| Formula | Symmetry | Case | Functional | Remark | Result | experiment |
|---|---|---|---|---|---|---|
| orthorhombic BrCl2Li2Rb | Immm | +0.8% uniaxial strain along [010] | TASK | - | calculated min. direct gap 8.199 eV | - |
| hexagonal Al3Hf3PtRh2 | P-62m | - | SevenNet-0 (machine-learned potential) | doubtful: it relaxed to a cell whose proportions differ from the given one's by over 8% | lowest optical phonon frequency at Γ (imaginary shown as negative) 64.67 cm⁻¹ | - |
| monoclinic C5H5ClIN | P21/m | -2.25% uniaxial strain along [001] | r2SCAN+D3(BJ) | - | average volume per atom 13.9 Å³ per atom | unstrained C5H5ClIN (P21/m): volume = 14.63 Å³/atom (295 K, diffraction) |
| monoclinic tin(IV) oxide (SnO2) | C2/m | on the lattice of PbO2 | GW (G₀W₀@r2SCAN) | - | calculated min. direct gap 1.674 eV | unstrained SnO2 (P42/mnm): band gap = 3.5 eV (approximate) |
| tetragonal Fe4Si3Ti | P4/mmm | +2% biaxial strain in the (001) plane | MACE-MPA-0 (machine-learned potential) | - | ΔE vs. the undeformed cell 11.95 meV/atom; half-trace of the in-plane stress tensor (compression negative) 8.540 GPa | - |
| monoclinic As4Cl4S2SeTe | Cm | - | r2SCAN+D3(BJ) | - | average volume per atom 24.5 Å³ per atom | - |
| monoclinic ClFN4Sr4 | C2 | - | SCAN+rVV10 | - | average DOS within approximately ±0.2 eV of the Fermi level 0.363 states/eV per atom | - |
| triclinic C7H7ClO4 | P-1 | at 2 GPa | DFT-LDA | - | calculated VBM–CBM gap 2.38 eV | - |